We ran PBEsol on 2H-SiC [P63mc] (-2% biaxial strain in the (11-20) plane) and found that its lowest zone-center optical phonon frequency (negative if imaginary) is 247.6 cm^-1.

We ran SevenNet-l3i5 (machine-learned potential) on Na4LiF5 [R-3m] (+0.5% uniaxial strain along [0001]) and found that its average volume per atom is 12.1 Å³ per atom.

When alpha-LiAlO2 [R-3m] (+1% uniaxial strain along [0001], other dimensions held) is calculated with PBEsol (remark: without LO-TO splitting), the highest optical phonon frequency at Γ is 712 cm^-1.

When Au4NiIn2Sn [Pmm2, no. 25] is calculated with PBEsol (remark: doubtful), the density of electronic states g(E) within roughly 0.2 eV on either side of the Fermi level is 0.444 states/eV per atom.

When NdS [Fm-3m, no. 225] is calculated with PET-OMat-S (machine-learned potential), the average volume per atom is 23.8 Å³ per atom. In the lab, it shows a volume of 22.92 Å³/atom (diffraction).

When Pt4Pd3NiSi8 [Pm] is calculated with r2SCAN, the average volume per atom is 14.6 Å³ per atom.

When Hg2SSe [P3m1] (+1% biaxial strain in the (0001) plane) is calculated with SevenNet-0 (machine-learned potential), the average volume per atom is 29.2 Å³ per atom.

When Hf2CSi [R-3m, no. 166] (P = 4 GPa) is calculated with PBE, the relative volume change is -2.353 %.